## CsCrAs2Te7 (space group C2)
PW91 results
magnetic moment per atom: 0.27 Bohr magnetons per atom

## MgRuO3 (space group R3c)
DFT (LDA) results
magnetic moment per atom: 0.00 Bohr magnetons per atom

## L21 Co2FeAl
WC results
magnetic moment per atom: 1.24 Bohr magnetons per atom
experimental value: saturation moment per atom = 1.24 μB (bulk)

## GdLi (space group Pm-3m)
DFT-PBE results
magnetic moment per atom: 3.89 Bohr magnetons per atom

## Fe2As (space group P4/nmm), (001) surface, 5.8 Å film
DFT-PBEsol results
magnetic moment per atom: 1.28 Bohr magnetons per atom

## MnBiSbTe4 (space group R3m)
DFT (r2SCAN) results
magnetic moment per atom: 0.71 Bohr magnetons per atom

## PdNi2 (space group P-3m1), (11-20) surface, 6.6 Å film
revPBE results
magnetic moment per atom: 0.58 Bohr magnetons per atom

## MgO, (001)-oriented film, about 8 Å thick, with Ni for the outermost Mg
DFT (r2SCAN) results
magnetic moment per atom: 0.50 Bohr magnetons per atom

## VSeTe (space group P-3m1), 2D sheet, 4 layers
DFT (LDA) results
magnetic moment per atom: 0.28 Bohr magnetons per atom

## EuPtAl3 (space group Fmm2)
PBEsol+U results
magnetic moment per atom: 1.42 Bohr magnetons per atom

## CoPdNi (space group P3m1), (11-20) surface, 5.2 Å film
DFT-PBEsol results
magnetic moment per atom: 0.98 Bohr magnetons per atom

## MnPBr (space group Pca21), (100) surface, 8.8 Å film
DFT (LDA) results
remark: not the ground state
magnetic moment per atom: 0.99 Bohr magnetons per atom

## NiAs-type CrSe (space group P63/mmc), (10-10) surface, 13.1 Å film
BLYP results
remark: not the ground state
magnetic moment per atom: 1.98 Bohr magnetons per atom

## ilmenite MnCoO3
WC results
remark: not the ground state
magnetic moment per atom: 1.20 Bohr magnetons per atom
experimental value: saturation moment per atom = 0.144 μB (ilmenite, extrapolated to 0 K and infinite field)

## Co2Ge (space group Pnma), (010) surface, 3.8 Å film
DFT-PBEsol results
magnetic moment per atom: 0.90 Bohr magnetons per atom

## D019 MoCo3 (space group P63/mmc), (10-10) surface, 13.3 Å film
RPBE results
magnetic moment per atom: 0.36 Bohr magnetons per atom

## MnFe2 (space group Fmmm), (001) surface, 17.8 Å film
DFT-PBE results
magnetic moment per atom: 1.74 Bohr magnetons per atom

## FeNiB2, (010)-oriented film, about 7 Å thick (on the ordered crystal's own axes)
PBE+rVV10L results
magnetic moment per atom: 0.31 Bohr magnetons per atom

## RuFe2Ni (space group P4/mmm), (110) surface, 6.3 Å film
DFT (r2SCAN) results
magnetic moment per atom: 2.14 Bohr magnetons per atom

## TiNbN2 (space group P-6m2), (11-20) surface, 8.8 Å film
DFT-PBEsol results
magnetic moment per atom: 0.05 Bohr magnetons per atom

## Fe2CoNi2 (space group Imm2)
DFT-PBEsol results
magnetic moment per atom: 1.65 Bohr magnetons per atom

## Co (space group Fm-3m), (111) surface, 6.1 Å film
DFT (LDA) results
magnetic moment per atom: 1.66 Bohr magnetons per atom

## MnCoF4 (space group Cmmm), (100) surface, 6.7 Å film
DFT (r2SCAN) results
remark: not the ground state
magnetic moment per atom: 1.33 Bohr magnetons per atom

## LaMn2Ge2 (space group I4/mmm)
DFT-PBEsol results
magnetic moment per atom: 0.74 Bohr magnetons per atom
experimental value: saturation moment per atom = 0.624 μB (single crystal, 10 K, SQUID magnetometry)